Simulation summary

Q: What does DFT-LDA give for Ti2AlN (space group P63/mmc) (+0.5% isotropic strain within the (0001) plane)?
A: The D(E) averaged from about 0.2 eV below to about 0.2 eV above E_F is 0.472 states/eV per atom.

As measured, W (Im-3m) has a product of resistivity and mean free path of 10.1 10⁻¹⁶ Ω m² (film, by Fuchs' model, Fuchs-Sondheimer fit of resistivity against thickness). As measured, unstrained W (Im-3m) has a plasma energy of 6.2 eV (295 K, Drude fit) and a plasma energy of 7 eV (infrared surface-wave interferometry).
Q: What does r2SCAN+rVV10 give for W (+1% [111] uniaxial strain)?
A: The D(E) averaged from about 0.2 eV below to about 0.2 eV above E_F is 0.399 states/eV per atom, the avg. Fermi velocity v_F is 8.730 10⁵ m/s, the ħω_p (directional average) is 7.672 eV, the Drude plasma frequency for light polarized in the basal plane is 7.689 eV, the Drude ħω_p (c-axis component) is 7.640 eV and the bulk resistivity × MFP, directional mean is 8.662 10⁻¹⁶ Ω m².

Task: estimate the r2SCAN+D3(BJ)-ATM result for Sc4SbTe4 (space group C2/m) (-1% [001] uniaxial strain).
Answer: D(E) averaged from about 0.2 eV below to about 0.2 eV above E_F 0.333 states/eV per atom, strain energy per atom 0.562 meV atom⁻¹ and axial stress under uniaxial loading (tensile positive) -0.676 GPa

Task: estimate the HSE06 hybrid DFT result for Y3PtAl3Sn2 (space group P-62m).
Answer: D(E) averaged from about 0.2 eV below to about 0.2 eV above E_F 0.402 states/eV per atom